InGaSe3 (R32), on the lattice of InGaS3 / HSE06+D3(BJ)-ATM / theoretical bandgap: 1.0 eV
CoCu5Sn6 (R-3), -3% biaxial strain in the (0001) plane / PBE / DOS within ~0.4 eV of EF: 0.408 states/eV per atom / total energy per atom referenced to zero strain: 17.89 meV/atom / mean biaxial stress (tension positive): -5.087 GPa
Zr4CrN5 (I4/m) / r2SCAN / net spin moment: 0.3 μ_B/atom
Mg2TlInI8 (Cmmm) / PBEsol / cell volume per atom: 38 Å^3/atom
In2AlAs2Sb (Imm2), -2% uniaxial strain along [001] / PBEsol / cell volume per atom: 28 Å^3/atom
Zr2SnPtSe8, 2D form, +1.6% uniaxial strain along a shortest lattice vector / LDA / cell length a: 7.411 angstrom / unit-cell parameter b: 12.82 angstrom / average nearest-neighbour interatomic distance: 2.560 angstrom / z_max − z_min of the atomic positions: 3.205 angstrom / minimum first-shell distance around Pt: 2.502 angstrom / distance from platinum to the furthest atom in its first coordination sphere: 2.544 angstrom
CaI2 (Pnnm) / PBEsol / static relative permittivity: 8
Hg2SnBr6, 2D form / GLLB-SC / theoretical Eg (direct): 2.705 eV
Mo2Se3Te (P3m1), +0.5% uniaxial strain along [11-20] / SevenNet-0+D3(BJ) (machine-learned potential) / cell volume per atom: 21 Å^3/atom
Ti4PtNi3Si4 (Pm), +2.4% biaxial strain in the (001) plane / r2SCAN / total energy per atom referenced to zero strain: 15.84 meV/atom / mean biaxial stress (tension positive): 7.591 GPa
SrAg2Al2 (I4/mmm) / revPBE (remark: without LO-TO splitting) / highest Γ-point phonon frequency: 305 cm^-1
CdMnTe2 (P4/mmm) / PBEsol (remark: not the ground state) / net spin moment: 1.2 μ_B/atom
Sr2RuNbO6 (I4/m), -1.5% biaxial strain in the (001) plane / MACE-MPA-0 (machine-learned potential) / total energy per atom referenced to zero strain: 4.014 meV/atom / mean biaxial stress (tension positive): -3.373 GPa
Fe3CoPt3Ni (P2/m) / MACE-MPA-0 (machine-learned potential) / cell volume per atom: 13 Å^3/atom
Na4FeO3 (Cc), -1% uniaxial strain along [001] / PBEsol / electron band mass: 0.45 m₀
Ba2ScNbO6 (P4/mmm) / r2SCAN / cell volume per atom: 14 Å^3/atom
cubic CsCaCl3, -3% biaxial strain in the (110) plane / r2SCAN+rVV10 / cell volume per atom: 30 Å^3/atom
SrZrO3 (Pm-3m), on the lattice of SrRuO3 / PBE / VRH Poisson's ratio: 0.309 / longitudinal acoustic velocity (polycrystalline average): 8.609 km/s / polycrystalline shear wave velocity: 4.527 km/s / Debye temperature from elastic constants: 650.4 K; vs experiment: unstrained SrZrO3 (Pnma): Poisson's ratio = 0.25
PdNiGe2 (P21/m) / r2SCAN (remark: doubtful: it includes the strain energy of another functional's geometry) / E_f: -0.3 eV atom⁻¹
ZrSnSe4, sheet / PBEsol / average nearest-neighbour interatomic distance: 2.683 angstrom / z_max − z_min of the atomic positions: 3.201 angstrom / cell length a: 3.699 angstrom / unit-cell parameter b: 6.687 angstrom / average distance from the Zr site to its 6 nearest neighbors: 2.683 angstrom
HfGeO4 (Cmmm) / SevenNet-0 (machine-learned potential) / bulk elastic modulus: 206 GPa; vs experiment: HfGeO4 (I41/a): bulk modulus = 242 GPa (high-pressure angle-dispersive powder X-ray diffraction)
Ce2RuAlO6 (I4/m) / MACE-MPA-0 (machine-learned potential) (remark: without LO-TO splitting) / highest Γ-point phonon frequency: 685 cm^-1
HfMoV2O8 (P2) / r2SCAN / net spin moment: 0.3 μ_B/atom
Ir7Pt (Cmmm), -1.2% biaxial strain in the (010) plane / r2SCAN / DOS within ~0.2 eV of EF: 0.929 states/eV per atom / total energy per atom referenced to zero strain: 8.251 meV/atom / mean biaxial stress (tension positive): -7.864 GPa
HfSiC2 (P63mc), +0.8% biaxial strain in the (0001) plane / PBEsol / electron band mass: 0.31 m₀
Mg2Zn3O5 (Imm2) / LDA / orientationally averaged effective hole mass (harmonic average): 1.198 m₀
K2NiF4-type Ba2SnO4, +1.5% biaxial strain in the (001) plane / PBEsol / lowest optical phonon frequency at Γ (imaginary shown as negative): 84.79 cm^-1
Sr2AlTaO6 (P4/mmm), +1.5% biaxial strain in the (001) plane, other dimensions held / r2SCAN (remark: doubtful) / electron band mass: 0.45 m₀
GdLaBr6, 2D form, on the lattice of GdYBr6 / PBE / ionization potential (IP): 7.6 eV
GeSi3 (Cm), -1.5% uniaxial strain along [100] / PBEsol (remark: doubtful: the gap is so narrow that the bands may be inverted) / orientationally averaged effective hole mass (harmonic average): 0.203 m₀
CaSrTi2O6 (P4mm) / PBEsol (remark: doubtful) / electron band mass: 0.58 m₀
rock-salt MgS (Fm-3m), +3.6% shear strain between [001] and [110] / optB88-vdW (remark: doubtful) / electron band mass: 0.35 m₀